Simulation summary

InNi<sub>3</sub> in #139 by r2SCAN meta-GGA -> mean Fermi velocity 2.441 10⁵ m/s
MnNi<sub>3</sub> in #221, +0.8% biaxial strain in the (110) plane by DFT-LDA -> mean Fermi velocity 1.909 10⁵ m/s, spin polarisation near the Fermi level 20.34 %, largest spin moment on one atom 2.741 μB, energy relative to the unstrained cell 1.793 meV/atom, mean in-plane stress, positive in tension 3.517 GPa; vs observed: unstrained MnNi3 (Pm-3m): ordered moment 3.5 μB (for Mn, neutron diffraction)